Simulation summary

PBEsol+DMFT at 600 K with a fixed double counting, paramagnetic run on Mn4BaO12 in Im-3m, No. 229, double counting: fixed, bands: pbesol, kelvin: 600 finished: energy gap from paramagnetic DMFT = 0.0 eV, DFT+DMFT mass enhancement factor = 1.72, DMFT electronic specific heat coefficient per formula unit = 54.0 mJ/(mol K²), max. long-lived local moment mz (DMFT, PM phase) = 0.90 Bohr magnetons, maximum instantaneous local moment along a single axis (DMFT) = 2.12 Bohr magnetons
r2SCAN meta-GGA run on Cu3Ni5K in P6_3/mmc, No. 194 (remark: the magnetic order is undecided) finished: magnetization M = 0.00 μB/atom
r2SCAN meta-GGA run on AlZnGeN3 in Pna2_1, No. 33 finished: crystallographic density Dx = 5.20 g/cm^3, energy relative to competing phases = 4 meV atom⁻¹, cohesive energy (E_coh) = 4.65 eV atom⁻¹
r2SCAN meta-GGA run on VNbC2 in R-3m, No. 166 (remark: the magnetic order is undecided) finished: magnetization M = 0.00 μB/atom
r²SCAN+rVV10 run on Sc2PdBaO6 in Cmcm, No. 63 finished: calculated band gap Eg = 0.48 eV
r2SCAN meta-GGA run on W4TiSi3 in I4/mcm, No. 140, (3 0 1)-oriented surface finished: E_vac − EF = 4.36 eV
HSE06 hybrid DFT run on VHoO4 in P2_1/c, No. 14 (remark: 4f levels left out) finished: calculated band gap Eg = 4.87 eV; vs observed: VHoO4 (I41/amd): band gap 3.79 eV (optical absorption)
r²SCAN+U run on CuNi2O3 in C2/m, (10-1) surface finished: E_vac − E_VBM = 5.14 eV
r2SCAN meta-GGA run on In3YN4 in R3m, No. 160 finished: average volume per atom = 15.5 A^3/atom
r²SCAN+rVV10 run on SnZr2O5 in P2_1/m, No. 11 finished: magnetization M = 0.00 μB/atom
r2SCAN meta-GGA run on Fe2W4Ge in P4/nmm, No. 129 finished: average volume per atom = 14.6 A^3/atom
r²SCAN+rVV10 run on PtBiS3 in P4/nmm, No. 129 finished: magnetization M = 0.00 μB/atom
r2SCAN meta-GGA run on Ti6S in Cmcm, No. 63 finished: magnetization M = 0.00 μB/atom
r2SCAN meta-GGA run on InRhNi4 in P3m1, No. 156 finished: site magnetic moment (max.) = 0.80 Bohr magnetons, saturation magnetisation μ_0M_s = 0.43 T, magnitude of the spin polarisation of the Fermi-level density of states = 55 %, ferromagnetic stabilization energy relative to the lowest competing magnetic order = 48 meV per magnetic atom
r2SCAN meta-GGA run on La2BaO4 in P2/m, No. 10 finished: calculated band gap Eg = 2.90 eV
DFT (PBEsol) run on VNb4N6 in P-6c2, No. 188 finished: bulk modulus K = 281 GPa
r2SCAN meta-GGA run on Sc3CuO6 in R-3, No. 148 finished: average volume per atom = 11.3 A^3/atom
r2SCAN meta-GGA run on BeCaB4O8 in P2_1, No. 4 finished: magnetization M = 0.00 μB/atom
r2SCAN meta-GGA run on SnV7 in Im-3m, No. 229 finished: site magnetic moment (max.) = 1.08 Bohr magnetons, saturation magnetisation μ_0M_s = 0.00 T, magnitude of the spin polarisation of the Fermi-level density of states = 0.00 %, ferromagnetic stabilization energy relative to the lowest competing magnetic order = -12.6 meV per magnetic atom
r2SCAN meta-GGA run on LiK2RbGe3Si in Pnma, No. 62, (0 1 1)-oriented surface finished: specific surface energy = 0.35 J/m2
r2SCAN meta-GGA run on ZrAlLaO5 in Pbam, No. 55 finished: magnetization M = 0.00 μB/atom
DFT (PBEsol) run on Pt4Ge in P4/mbm, No. 127 finished: magnetization M = 0.00 μB/atom
G0W0@HSE06 with spin-orbit coupling run on SrGe4 in R-3m, No. 166, start: HSE06 finished: classification margin from one-shot GW = 0.52 eV, E_inv (G0W0, negative for inverted bands) = -0.52 eV, lasting inversion energy E_inv at the G_0W_0 level = -0.52 eV
r2SCAN meta-GGA run on GaVNi2 in Fm-3m, No. 225, (1 1 0)-oriented surface, without spin polarization finished: E_vac − EF = 4.68 eV
r²SCAN+rVV10 run on CrMnTe2 in P2/c, No. 13 finished: magnetization M = 0.00 μB/atom
r²SCAN+U run on Fe7Co3LiGeO16 in R3m, No. 160 finished: average volume per atom = 10.7 A^3/atom
r2SCAN meta-GGA run on VCoB8 in P21/c finished: shear modulus of elasticity = 205 GPa, Young's modulus = 486 GPa
r2SCAN meta-GGA run on cubic TaKO3, (1 0 0)-oriented surface finished: specific surface energy = 0.91 J/m2
r2SCAN meta-GGA run on Na3Sr5Nb4V4O24 in C2 finished: formation energy from the elements = -2.94 eV atom⁻¹
r2SCAN meta-GGA run on AuRh5C4 in P3, No. 143 finished: average volume per atom = 12.7 A^3/atom
r²SCAN+U run on WBi3O7 in C2, No. 5 finished: calculated direct band gap = 1.68 eV
r2SCAN meta-GGA run on In5Ge3 in P2_1/c, No. 14 finished: formation energy from the elements = 0.03 eV atom⁻¹